Computed values

Crystal  Symmetry  Case  expt.  Functional  Remark  Result
tetragonal Y2ZnAl  No. 123  -  -  SevenNet-l3i5 (machine-learned potential)  -  lowest optical phonon at the zone centre (negative if imaginary) 97.77 cm⁻¹
monoclinic Ti2Pd3  No. 12  In_Ti, 1 in 12  -  DFT (r2SCAN)  -  substitution energy 0.0 eV
trigonal BaPdSbO6  No. 149  -  -  DFT (PBEsol)  -  lowest optical phonon at the zone centre (negative if imaginary) 90.10 cm⁻¹
monoclinic Sn2S3Se  No. 8  -  -  PBEsol+D3  -  calculated band gap 1.1 eV
anti-B-sesquioxide-type Mg3N2  -  (100)-oriented surface, 15.3 Å film  bulk Mg3N2 (Ia-3): band gap = 2.8 eV  HISS  -  calculated band gap 2.1 eV
Cs2MoOBr5  I4mm  (100) surface, 3.7 Å film  -  DFT (LDA)  doubtful: it includes the strain energy of another functional's geometry  surface energy 0.2 J/m2
rhombohedral LiLa2FeO6  No. 148  P_Li, 1 in 4  -  DFT (PBEsol)  not the ground state; doubtful: the cell isn't fully relaxed  substitution energy -1.9 eV
HfZr3NbN5  I4mm  neutral Hf vacancy, 50-atom cell, from the pure elements  -  hybrid DFT (HSE06)  doubtful: it includes the strain energy of another functional's geometry  defect formation energy 2.1 eV
trigonal InCdTiCl6  No. 149  V_Cl^{0}, 27-atom cell, from the pure elements  -  hybrid DFT (HSE06)  doubtful: it includes the strain energy of another functional's geometry  defect formation energy 3.0 eV
tetragonal BaAuIn2Ge  No. 107  (100)-oriented surface, 9.3 Å film  -  DFT (LDA)  -  work function 3.9 eV
VPt3S2Se6  -  isolated sheet  -  DFT (r2SCAN)  -  electron affinity 5.1 eV
triclinic Ge5Si3C6  No. 1  Ge_i^{0}, 28-atom cell  -  r²SCAN+D3(BJ)-ATM  -  density of states within about 0.4 eV of the Fermi level 0.092 states/eV per atom
Ba3In2Bi4  C2/m  -  -  DFT (r2SCAN)  -  energy of formation -0.8 eV/atom
trigonal Li2BaCaP2  No. 164  (11-20)-oriented surface, 8.8 Å film  -  sX-LDA  -  calculated smallest direct gap 1.244 eV
MgBi2O6  P42/mnm  W substituting for Bi, 1 in 8  -  DFT (r2SCAN)  -  substitution energy -5.6 eV
rhombohedral Zr2AlN  No. 166  (11-20)-oriented surface, 4.8 Å film  -  r²SCAN+rVV10  -  work function 3.4 eV
hexagonal Ti2ZnN  No. 194  H_N, 1 in 8  -  MS-PBEl  -  density of states within about 0.4 eV of the Fermi level 0.586 states/eV per atom
rhombohedral SrLa2ZrO6  No. 146  -  -  DFT (r2SCAN)  -  calculated band gap 4.7 eV
HfSTe  -  Sn substituting for Hf (12-fold site) in a sheet, 1 in 12  -  HISS  doubtful  calculated widest gap near the Fermi level 0.305 eV; calculated gap between filled and empty levels 0.305 eV
Mg2IrInO6  R3  Fe substituting for Ir, 1 in 4  -  optB88-vdW  not the ground state  net spin moment of the cell 9 μB; largest spin moment on one atom 2.273 μB
tetragonal CrAl  No. 129  (101)-oriented surface, 10.6 Å film  -  HSEsol  -  work function 3.7 eV
Hf2Mo2C3  P-1  neutral C vacancy (next to 4 Hf and 2 Mo), 35-atom cell  -  hybrid DFT (HSE06)  -  density of states within about 0.4 eV of the Fermi level 0.320 states/eV per atom
T′-La2CuO4  -  Te_Cu, 1 in 5  -  rev-vdW-DF2+U  doubtful: the average over energy may be far from the value at the Fermi level itself, and can even change the other way  density of states within about 0.4 eV of the Fermi level 0.192 states/eV per atom
hexagonal Ca2HfIr3  No. 194  -  -  vdW-DF-C09  doubtful: it includes the strain energy of another functional's geometry  energy of formation -0.6 eV/atom
tetragonal TaPt4Zn3  No. 123  Pt_Zn^{0} (site 2 of 2), 32-atom cell, from the pure elements  -  DFT (PBEsol)  -  defect formation energy 1.1 eV
orthorhombic Pd3Bi  No. 51  (100)-oriented surface, 11.7 Å film  -  DFT (r2SCAN)  -  density of states within about 0.2 eV of the Fermi level 0.459 states/eV per atom
trigonal CuZnOS  No. 156  (11-20)-oriented surface, 5.0 Å film  -  DFT (LDA)  -  work function 5.9 eV
monoclinic GaAl2P3  No. 4  Zn_Ga, 1 in 4  -  DFT (r2SCAN)  -  lattice constant a 3.846 Å; lattice constant b 6.364 Å; lattice constant c 10.20 Å; mean distance from the doped site to its 4 nearest neighbours 2.361 Å; change in volume per atom -0.200 %
monoclinic Sr3Cu2In4  No. 12  (110)-oriented surface, 12.9 Å film  -  DFT (r2SCAN)  doubtful: the cells may differ in a second way, such as a distortion that only some of them made, so their differences needn't come from the stated change  density of states within about 0.2 eV of the Fermi level 0.690 states/eV per atom
tetragonal Cs2VF4  No. 139  -  -  hybrid DFT (HSE06)  not the ground state  calculated widest gap near the Fermi level 3.187 eV; calculated gap between filled and empty levels 3.187 eV; largest spin moment on one atom 2.442 μB
tetragonal MnFeNi6  No. 123  V_Ni^{0} (next to 4 Mn and 8 Ni), 32-atom cell, from the pure elements  -  optPBE-vdW  doubtful: it includes the strain energy of another functional's geometry  defect formation energy 1.5 eV
hexagonal Fe6BGe2  No. 189  Pb_Ge, 1 in 6  -  DFT (r2SCAN)  -  density of states within about 0.4 eV of the Fermi level 0.471 states/eV per atom; spin polarisation near the Fermi level -60.07 %; net spin moment of the cell 41.73 μB; largest spin moment on one atom 2.597 μB